Calculated properties

monoclinic Ba4PI2Br3 (Cm) | DFT (PBEsol) | volume per atom 41 Å3/atom
GaAlB2N4 (Amm2), +0.8% biaxial strain in the (001) plane | PET-OMAD-S (machine-learned potential) | volume per atom 8 Å3/atom
SrIn2O4 (Pnma), -1.6% biaxial strain in the (001) plane | DFT (PBEsol) | volume per atom 13 Å3/atom [measured: unstrained SrIn2O4 (Pnma): volume 13.10 Å³/atom (diffraction)]
TiTa4Mo (C2/m), +0.75% uniaxial strain along [100] | r²SCAN+D3(BJ)-ATM+SOC | volume per atom 17 Å3/atom
rhombohedral Al2NP (R3m), -2.4% biaxial strain in the (0001) plane | vdW-DF-C09 | volume per atom 15 Å3/atom
tetragonal ZrAgGe2 (P4/nmm) | DFT-LDA | volume per atom 17 Å3/atom
Pb2HgSSe2 (Imm2) | PET-MAD-S 1.6 (machine-learned potential) | volume per atom 27 Å3/atom
LaMn2Si2 (I4/mmm) | HSE06 hybrid DFT (remark: doubtful) | volume per atom 20 Å3/atom [measured: volume 18.03 Å³/atom (diffraction)]
tetragonal AgAuGa2Se4 (I-4) | r²SCAN+D3(BJ) | volume per atom 24 Å3/atom
cubic Sc6Al2CN (Fm-3m) | r2SCAN meta-GGA | volume per atom 18 Å3/atom
tetragonal MgMnCo2 (P4/mmm) | HSE06 hybrid DFT (remark: doubtful: it relaxed to a cell whose proportions differ from the given one's by over 8%) | volume per atom 15 Å3/atom
BaTeO3 (P21/m) | DFT (PBEsol) | volume per atom 18 Å3/atom [measured: volume 18.76 Å³/atom (diffraction)]
rhombohedral Ti2Nb5 (R-3m) | HSE06 hybrid DFT | volume per atom 18 Å3/atom
B1 ZnSe, +1% biaxial strain in the (001) plane | mBEEF | volume per atom 19 Å3/atom [measured: unstrained ZnSe (F-43m): volume 22.76 Å³/atom (diffraction)]
MgRhPdZn (F-43m) | OFR2 | volume per atom 14 Å3/atom
monoclinic AuAg2 (C2/m) | SOGGA | volume per atom 16 Å3/atom
orthorhombic ordered Ga0.5Al0.5As0.5Sb0.5 (Pmm2), -2.4% biaxial strain in the (001) plane | rSCAN | volume per atom 25 Å3/atom
cubic Pb3As4 (P-43m) | PET-OMat-S (machine-learned potential) | volume per atom 31 Å3/atom
monoclinic Hf2ZnN (C2/m) | PET-OMat-S (machine-learned potential) | volume per atom 16 Å3/atom
AuAsS2 (Pm) | SevenNet-l3i5+D3(BJ) (machine-learned potential) (remark: doubtful: it relaxed to a cell whose proportions differ from the given one's by over 8%) | volume per atom 21 Å3/atom
rhombohedral SrRuHgH6 (R3m) | PBE0 | volume per atom 11 Å3/atom
tetragonal NbAu3 (P4/nmm) | HSE06 hybrid DFT | volume per atom 18 Å3/atom
orthorhombic TiSe2 (Pbcn), -0.8% biaxial strain in the (001) plane | r2SCAN meta-GGA | volume per atom 22 Å3/atom [measured: unstrained TiSe2 (P-3m1): volume 21.80 Å³/atom (diffraction)]
Ta2NbN3 (Cm) | PET-OMAD-S (machine-learned potential) | volume per atom 11 Å3/atom